First-principles data

DFT-PBE gives the CN2Nb2Ti(1 1 0) surface (I4mm) (6.6 Å film) a density of states within about 0.2 eV of the Fermi level of 0.438 states/eV per atom. SevenNet-0 (machine-learned potential) gives the AlB2MnV(0 1 0) surface (Amm2) (4.4 Å film) a surface energy of 2.88 J/m2. PBE+D3(BJ) gives a 2D slab of I6PbSn (R3) (1 layer) a cleavage energy of 0.22 J/m2. DFT-PBE predicts that As2BaCuZn (I-4m2) has a bulk modulus of 52 GPa. DFT-PBE gives ordered Ga0.4Al0.6As0.8Sb0.2 (Cm) a calculated widest gap near the Fermi level of 0.228 eV and a calculated gap between filled and empty levels of 0.228 eV. HSE06@PBE gives Bi2Te3 (R-3m) a calculated smallest direct gap of 0.535 eV. Experimentally, it has a smallest direct gap of 0.18 eV. DFT-PBEsol gives the MnMo(0 1 0) surface (Cmmm) (12.7 Å film) a work function of 4.68 eV. SevenNet-0 (machine-learned potential) gives Si substituting for Al (site 3 of 5) in InAl5N6 (P3m1) (1 in 20) a substitution energy of 0.22 eV. r²SCAN+D3(BJ) predicts that a sheet of In4Te2SeS (Cm) (2 layers) (remark: doubtful) has an electron affinity of 4.15 eV. DFT-PBEsol gives ordered ZnTe0.5Se0.25S0.25 (P-42m) a density of 5.378 g/cm³, a mean distance to the nearest neighbour of 2.443 Å, a lattice constant a of 5.797 Å, a lattice constant c of 5.769 Å, a mean distance from Te to its 4 nearest neighbours of 2.593 Å and a mean distance from S to its 4 nearest neighbours of 2.377 Å. DFT-PBE gives Co6MgP4 (P-6m2) a lattice constant a of 6.563 Å, a lattice constant c of 3.357 Å, a density of 6.654 g/cm³, a mean distance to the nearest neighbour of 2.277 Å and a mean distance from Mg to its 12 nearest neighbours of 2.763 Å. Experimentally, it has a = 6.609, c = 3.38 Å (X-ray diffraction). DFT-PBEsol gives a neutral Se-on-In antisite (Se_In) (next to 4 Se and 2 Te) in ordered InTe0.5Se0.5 (P4/mmm) (32-atom cell, from the pure elements) (remark: doubtful: it includes the strain energy of another functional's geometry) a formation energy of 0.93 eV. DFT-r2SCAN predicts that the GeSiW(0 0 1) surface (Cmcm) (9.2 Å film) has a calculated band gap of 0.00 eV. DFT-PBEsol predicts that ordered Si0.5Ge0.25Sn0.25 (P3m1) has a lattice constant a of 4.066 Å and a lattice constant c of 6.725 Å. DFT-r2SCAN predicts that LaO3Y (R32) has a lattice constant a of 6.031 Å, a lattice constant c of 15.27 Å, a density of 5.714 g/cm³, a mean distance to the nearest neighbour of 2.309 Å and a shortest distance between two atoms of 2.275 Å. r²SCAN+D3(BJ)-ATM gives Si substituting for Ge in A15 V3Ge (Pm-3n) (1 in 8) a density of states within about 0.4 eV of the Fermi level of 1.179 states/eV per atom.